Simulation summary

Calculations on In₃Al₂As₂Sb₃ [R3m] with r²SCAN yield a formation energy per atom of -0.3 eV atom⁻¹.

With LDA, we obtain for Ru₃Ir [P3m1] (-3.6% (0001) biaxial strain) a N(E) within ~0.4 eV of EF of 0.810 states/eV per atom.

With GGA-PBEsol, we obtain for Ni2AuCuIn8 [P422] a V/N of 19 Å³ per atom.

With PET-OMat-S (machine-learned potential), we obtain for ordered In₀.₅Ga₀.₅Sb [P4/mmm] a C11 of 63.74 GPa, a C12 of 64.91 GPa, a C13 of 18.14 GPa, a C33 of 110.8 GPa and a C44 of -0.10 GPa.

Calculations on In₂Al₂NAs₃ [Amm2] (shear strain of +2.25% between the [100] and [001] directions) with GGA-PBEsol yield a strain energy of 1.233 meV/atom and a τ of 0.824 GPa.

Calculations on SrBaSb [I4/mmm] with r²SCAN yield a density of 4.826 g/cc, a mean nearest-neighbour distance of 3.417 Å, a unit-cell parameter a of 5.079 Å, a c of 18.50 Å and an average distance from the Ba site to its 12 nearest neighbors of 3.802 Å.

With rev-vdW-DF2, we obtain for BaSrZrTiO₆ [F4̄3m] (remark: doubtful) a harmonic mean of the directional hole effective masses of 1.178 m_0.

With r²SCAN, we obtain for SrLa₂SnO₆ [R3̄] an incompressibility of 99 GPa.

With r²SCAN, we obtain for Cr3SnO8 [P2] a 589 nm reflectivity of 16.42 %, a refractive index n (λ = 589 nm) of 2.072, a k (589 nm) of 0.692, a refractive index n (λ = 193 nm) of 1.882 and a k (193 nm) of 1.597.

With GGA-PBEsol, we obtain for MgHfNi₄ [F4̄3m] (-3.6% (001) biaxial strain) a N(E) within ~0.2 eV of EF of 0.642 states/eV per atom, a strain energy of 29.34 meV/atom and a half-trace of the in-plane stress tensor (compression negative) of -10.50 GPa.

Calculations on IrAsTe [Pca2₁] (-0.75% uniaxial deformation along [010]) with mBJ yield a calculated lowest direct bandgap of 1.564 eV.

With r²SCAN, we obtain for GeV₅C₅Sn [Pmm2] a V/N of 14 Å³ per atom.

Calculations on Cd3MgS2Te2 [Pmm2] (-0.8% biaxial strain in the (100) plane) with r²SCAN yield a harmonic mean of the directional hole effective masses of 0.341 m_0, a strain energy of 1.009 meV/atom and a half-trace of the in-plane stress tensor (compression negative) of -0.587 GPa.

With TASK, we obtain for TiAl3N4 [Pm-3m] (on the lattice of Al3InN4) a magnetic moment of 0.1 μB/atom.

Calculations on ilmenite-type magnesium metasilicate (-4.5% uniaxial deformation along [11̄00]) with r²SCAN yield a V/N of 9 Å³ per atom. In the lab, unstrained MgSiO3 (R-3) shows a volume of 8.75 Å³/atom (diffraction).

Calculations on ordered GaAs₀.₇₅Sb₀.₂₅ [P4̄m2] with MS1 yield a V/N of 25 Å³ per atom.

With LDA, we obtain for ordered Ga₀.₃₇₅Al₀.₆₂₅N [Pm] (Pm ordering, 50% unlike pairs) (remark: doubtful: it includes the strain energy of another functional's geometry) a formation energy per atom of -1.4 eV atom⁻¹.

With HSE, we obtain for Pb₂CdBeSe₄ [P3m1] a calculated lowest direct bandgap of 1.558 eV and a harmonic mean of the directional hole effective masses of 0.762 m_0.

With CHGNet 0.3.0 (machine-learned potential), we obtain for Y3NiLiCuAl3 [P-62c] (+2.4% biaxial strain in the (0001) plane, other dimensions held) a strain energy of 10.33 meV/atom and a half-trace of the in-plane stress tensor (compression negative) of 3.364 GPa.

With r²SCAN, we obtain for PbMoF₆ [P312] (under uniaxial strain of +3% in the [0001] direction, other dimensions fixed) a maximum local spin moment of 1.717 Bohr magnetons, a strain energy of 2.341 meV/atom and an axial stress under uniaxial loading (tensile positive) of 2.128 GPa.

Calculations on In₃Ga₄PAs₆ [Cm] with PBEsol+D3 (remark: doubtful: it includes the strain energy of another functional's geometry) yield a formation energy per atom of -0.3 eV atom⁻¹.

With BLYP+D3, we obtain for KClF₆ [R3̄m] a harmonic mean of the directional hole effective masses of 3.930 m_0, an arithmetic mean of the Voigt and Reuss shear moduli of 16.30 GPa, a Young's modulus E in the Hill approximation of 43.07 GPa, a C11 of 68.03 GPa and a C12 of 30.85 GPa.

Calculations on TaRuNiSi₃ [R3m] with PET-OMat-S (machine-learned potential) yield a frequency of the lowest Γ-point optical mode (negative values denote imaginary frequencies) of 104.4 cm⁻¹.

Calculations on La₂Co₁₇ [R3̄m] with GGA-PBEsol yield a V/N of 13 Å³ per atom.